DFT results

Task: estimate the r2SCAN result for Zr₂Nb₄FeAs₂ [#38].
Answer: crystal density 8.051 g/cm³, average nearest-neighbor distance 2.632 Å, a-axis lattice constant 3.467 Å, lattice constant b 12.54 Å, unit-cell parameter c 7.210 Å and mean distance between the Nb site and its first-shell neighbors 3.016 Å

Task: estimate the PBEsol result for Ti₂Fe₃Al [#123].
Answer: crystal density 6.657 g/cm³, average nearest-neighbor distance 2.490 Å, a-axis lattice constant 2.899 Å, unit-cell parameter c 8.615 Å and Ti-site bond length averaged over the 8 nearest neighbours 2.503 Å

Q: What does PBEsol give for Gd6TaO12 [R-3]?
A: The crystal density is 8.349 g/cm³, the average nearest-neighbor distance is 2.140 Å, the a-axis lattice constant is 9.833 Å, the unit-cell parameter c is 9.380 Å and the Gd-site bond length averaged over the 6 nearest neighbours is 2.310 Å.

Task: estimate the r2SCAN result for MoZr₅N₅ [#12].
Answer: crystal density 7.343 g/cm³, average nearest-neighbor distance 2.222 Å, a-axis lattice constant 10.08 Å, lattice constant b 4.583 Å, unit-cell parameter c 6.435 Å and lattice parameter β (conventional cell) 108.9 degrees

Q: What does PBEsol give for NaCd₂InS₄ [#38]?
A: The crystal density is 3.991 g/cm³ and the average nearest-neighbor distance is 2.462 Å.

Task: estimate the r2SCAN result for Nb₃WCo₂Si₄ [#5].
Answer: crystal density 8.387 g/cm³, average nearest-neighbor distance 2.378 Å, a-axis lattice constant 6.138 Å, lattice constant b 7.692 Å, unit-cell parameter c 6.136 Å and lattice parameter β (conventional cell) 108.8 degrees

Task: estimate the r2SCAN result for HgPb₄Se₄Te [#107].
Answer: crystal density 8.213 g/cm³, average nearest-neighbor distance 2.893 Å, a-axis lattice constant 4.424 Å, unit-cell parameter c 30.43 Å and Hg-site bond length averaged over the 6 nearest neighbours 3.029 Å

Q: What does r2SCAN give for ZrSi [Cmmm]?
A: The crystal density is 5.417 g/cm³, the average nearest-neighbor distance is 2.729 Å, the a-axis lattice constant is 3.920 Å, the lattice constant b is 4.914 Å, the unit-cell parameter c is 3.797 Å and the Zr-site bond length averaged over the 12 nearest neighbours is 2.992 Å.
Experiment gives ZrSi (phase not stated) a density of 5.56 g/cm³ (X-ray).

Q: What does r2SCAN give for Mo₂IrCu₂Pt₃ [#25]?
A: The crystal density is 15.84 g/cm³, the average nearest-neighbor distance is 2.688 Å, the a-axis lattice constant is 2.722 Å, the lattice constant b is 4.394 Å, the unit-cell parameter c is 9.607 Å and the Cu-site bond length averaged over the 12 nearest neighbours is 2.721 Å.

Task: estimate the PBEsol result for CrFePt₆ [#123].
Answer: crystal density 18.39 g/cm³, average nearest-neighbor distance 2.731 Å, a-axis lattice constant 3.865 Å, unit-cell parameter c 7.727 Å and Fe-site bond length averaged over the 12 nearest neighbours 2.731 Å

Q: What does r2SCAN give for KMoOsO₆ [#162]?
A: The crystal density is 5.044 g/cm³, the average nearest-neighbor distance is 2.025 Å, the a-axis lattice constant is 5.302 Å and the unit-cell parameter c is 11.39 Å.

Q: What does PBEsol give for IrNi₃Ge₂ [#156]?
A: The crystal density is 11.53 g/cm³, the average nearest-neighbor distance is 2.387 Å, the a-axis lattice constant is 4.038 Å, the unit-cell parameter c is 10.47 Å and the mean distance between the Ir site and its first-shell neighbors is 2.595 Å.

Q: What does r2SCAN give for Ta2W7 [P-3m1]?
A: The crystal density is 18.63 g/cm³, the average nearest-neighbor distance is 2.743 Å, the a-axis lattice constant is 4.515 Å, the unit-cell parameter c is 8.325 Å and the Ta-site bond length averaged over the 8 nearest neighbours is 2.775 Å.

Q: What does HSE06 give for Li₂MnCl₄ [#82]?
A: The crystal density is 2.026 g/cm³, the average nearest-neighbor distance is 2.375 Å, the a-axis lattice constant is 5.564 Å and the Li-site bond length averaged over the 4 nearest neighbours is 2.378 Å.

Task: estimate the r2SCAN result for Ca2IrO4 [I4/mmm].
Answer: crystal density 6.277 g/cm³, average nearest-neighbor distance 2.033 Å, a-axis lattice constant 3.856 Å, unit-cell parameter c 11.97 Å and Ca-site bond length averaged over the 9 nearest neighbours 2.622 Å

Task: estimate the HSE06 result for InNbO₄ (indium niobate) [#9].
Answer: crystal density 6.175 g/cm³, average nearest-neighbor distance 1.932 Å, a-axis lattice constant 9.674 Å, lattice constant b 10.39 Å, unit-cell parameter c 7.512 Å and lattice parameter β (conventional cell) 129.3 degrees

Q: What does r2SCAN give for Ba₄TaNbO₉ [#158]?
A: The crystal density is 6.201 g/cm³, the average nearest-neighbor distance is 2.137 Å, the a-axis lattice constant is 6.198 Å, the unit-cell parameter c is 15.57 Å and the mean distance between the Ba site and its first-shell neighbors is 2.684 Å.

Task: estimate the r2SCAN result for Pb₂Sn₂MgTe₅ [#160].
Answer: crystal density 6.774 g/cm³, average nearest-neighbor distance 3.146 Å, a-axis lattice constant 4.494 Å, unit-cell parameter c 55.24 Å and Te-site bond length averaged over the 6 nearest neighbours 3.184 Å

Q: What does r2SCAN give for In₆As₅Sb [#156]?
A: The crystal density is 5.539 g/cm³, the average nearest-neighbor distance is 2.657 Å, the a-axis lattice constant is 4.373 Å, the unit-cell parameter c is 21.45 Å and the In-site bond length averaged over the 4 nearest neighbours is 2.681 Å.

Task: estimate the PBEsol result for Co₂InBi₂ [#11].
Answer: crystal density 11.05 g/cm³, average nearest-neighbor distance 2.625 Å, a-axis lattice constant 5.119 Å, lattice constant b 4.089 Å, unit-cell parameter c 9.397 Å and lattice parameter β (conventional cell) 96.06 degrees

Q: What does r2SCAN+D3(BJ) give for W₃SSe₅ [#8]?
A: The crystal density is 8.947 g/cm³, the average nearest-neighbor distance is 2.486 Å, the a-axis lattice constant is 13.14 Å, the lattice constant b is 3.280 Å, the unit-cell parameter c is 9.993 Å and the lattice parameter β (conventional cell) is 122.5 degrees.

Task: estimate the HSE06 result for Ag2MgGeS2Se2 [Fmm2].
Answer: crystal density 4.572 g/cm³, average nearest-neighbor distance 2.382 Å, a-axis lattice constant 7.939 Å, lattice constant b 8.151 Å, unit-cell parameter c 12.00 Å and Mg-site bond length averaged over the 4 nearest neighbours 2.551 Å

Task: estimate the r2SCAN+D3(BJ) result for As₃Se₃O₂ [#139].
Answer: crystal density 5.781 g/cm³, average nearest-neighbor distance 2.284 Å, a-axis lattice constant 3.669 Å, unit-cell parameter c 42.13 Å and mean distance between the As site and its first-shell neighbors 2.315 Å

Q: What does PBEsol give for YSO [C2/m] (Cm order with 54% unlike pairs)?
A: The crystal density is 4.409 g/cm³ and the average nearest-neighbor distance is 2.175 Å.

Task: estimate the r2SCAN result for PbHg₄S₂Se₃ [#44].
Answer: crystal density 7.256 g/cm³, average nearest-neighbor distance 2.661 Å, a-axis lattice constant 4.373 Å, lattice constant b 4.375 Å, unit-cell parameter c 31.36 Å and Pb-site bond length averaged over the 4 nearest neighbours 2.940 Å

Q: What does HSE06 give for Ba₅Bi₂OSe [#123]?
A: The crystal density is 5.838 g/cm³, the average nearest-neighbor distance is 3.138 Å, the a-axis lattice constant is 5.199 Å, the unit-cell parameter c is 12.62 Å and the Se-site bond length averaged over the 6 nearest neighbours is 3.498 Å.

Task: estimate the PBEsol result for InBN₂ [#160].
Answer: crystal density 6.124 g/cm³, average nearest-neighbor distance 1.701 Å, a-axis lattice constant 3.050 Å, unit-cell parameter c 15.52 Å and In-site bond length averaged over the 4 nearest neighbours 2.078 Å

Q: What does PBEsol give for CsPtO₆I [#149]?
A: The crystal density is 5.769 g/cm³, the unit-cell parameter c is 6.755 Å and the Cs-site bond length averaged over the 6 nearest neighbours is 2.999 Å.

Task: estimate the r2SCAN result for Pd₂CdAuZn [#63].
Answer: crystal density 12.26 g/cm³, average nearest-neighbor distance 2.699 Å, a-axis lattice constant 4.114 Å, lattice constant b 18.67 Å, unit-cell parameter c 4.145 Å and Cd-site bond length averaged over the 12 nearest neighbours 2.935 Å

Q: What does PBEsol give for MnCo₂Fe₉ [#123] (remark: doubtful)?
A: The crystal density is 9.146 g/cm³, the average nearest-neighbor distance is 2.423 Å, the a-axis lattice constant is 3.438 Å, the unit-cell parameter c is 10.38 Å and the Fe-site bond length averaged over the 12 nearest neighbours is 2.436 Å.

Task: estimate the r2SCAN result for Hf₂PbC (hafnium lead carbide) [#194].
Answer: crystal density 13.38 g/cm³, average nearest-neighbor distance 2.491 Å, a-axis lattice constant 3.366 Å, unit-cell parameter c 14.57 Å and Pb-site bond length averaged over the 12 nearest neighbours 3.248 Å
In experiments on Hf2PbC (P63/mmc), a = 3.358 Å (powder).

Q: What does r2SCAN give for La₃Cu₃Sb₄ [#220] (+0.75% biaxial strain in the (110) plane)?
A: The crystal density is 7.440 g/cm³, the average nearest-neighbor distance is 2.823 Å, the shortest Cu nearest-neighbour distance is 2.728 Å, the longest Cu bond length in the first coordination shell is 3.045 Å and the ε⊥ (normal to the (110) plane) is -0.433 %.